At the PBEsol level, tetragonal Zn$_{4}$BeSe$_{5}$ [I-4m2] shows a softest optical mode frequency at q = 0 (negative if unstable) of 54.41 cm^-1, an average electronic part of the relative permittivity of 7.106, an average lattice thermal conductivity at 300 K of 13.05 W m⁻¹ K⁻¹, a κ$_{L}$ perpendicular to c at 300 K of 14.51 W m⁻¹ K⁻¹, an isotopically pure lattice thermal conductivity κ$_{pure}$ at 300 K, averaged over x, y and z of 13.69 W m⁻¹ K⁻¹ and a long-wavelength refractive index n$_{∞}$ averaged over polarisation directions of 2.666.

Experiment gives In0.25Ga0.75N (alloy, wurtzite, P63mc) a band gap of 2.71 eV (film, spectroscopic ellipsometry). At the r²SCAN level, orthorhombic ordered In$_{0.25}$Ga$_{0.75}$N [Pmm2] (at 4 GPa) shows a computed smallest direct gap of 1.344 eV.